Calculated properties

LaMnNSi (space group No. 129) was studied in BEEF-vdW, where its volume equals 16 Å3/atom.

Ag₆GeO₈S (space group No. 141) was studied in SCAN+rVV10, where its volume equals 14 Å3/atom. Experiment gives it a volume of 14.42 Å³/atom (diffraction).

Within r2SCAN, B₄BiP₂Sb (space group No. 156) is found to have a volume of 15 Å3/atom.

Pt₃Sc₄Zn (space group No. 123) was studied in PET-OMat-S (machine-learned potential), where its volume equals 18 Å3/atom.

Within optB88-vdW, Po₂Rb₂Sn (space group No. 72) is found to have a volume of 48 Å3/atom.

MgMoZr₂ (space group No. 123) (uniaxially strained by +0.75% along [001]) was studied in PET-MAD-S 1.6 (machine-learned potential), where its volume equals 21 Å3/atom.

Al₄As₃InSb₂ (space group No. 119) was studied in optB86b-vdW, where its volume equals 27 Å3/atom.

Within r2SCAN, Bi₂Ti₃VZr₃ (space group No. 189) is found to have a volume of 21 Å3/atom.

AlGa₄In₃N₈ (space group No. 6) was studied in GFN1-xTB (tight binding), where its volume equals 14 Å3/atom.

Within MACE-MPA-0 (machine-learned potential), VPbO2 (space group R-3m) is found to have a volume of 15 Å3/atom.

Within MACE-MPA-0+D3(BJ) (machine-learned potential), Al₂Ga₂N₅Sc (space group No. 119) (-1% equibiaxial strain in (001)) is found to have a volume of 11 Å3/atom.

Nb₂S₆W (space group No. 187) (under an applied pressure of 1 GPa) was studied in r²SCAN+D3(BJ), where its volume equals 19 Å3/atom.

PbPd₅Sn (space group No. 123) (uniaxially strained by +1% along [001]) was studied in r2SCAN, where its volume equals 18 Å3/atom.

Al₃As₃InSb (space group No. 38) was studied in SevenNet-l3i5 (machine-learned potential), where its volume equals 27 Å3/atom.

Within r²SCAN+D3(BJ), C₁₄H₁₄N₄O₆ (space group No. 2) (uniaxially strained by +1.2% along [010]) is found to have a volume of 9 Å3/atom. Measurements on unstrained C14H14N4O6 (P-1) find a volume of 8.87 Å³/atom (100 K, diffraction).

Within PET-OMat-S (machine-learned potential), Au₂CuSn₄ (space group No. 166) is found to have a volume of 24 Å3/atom.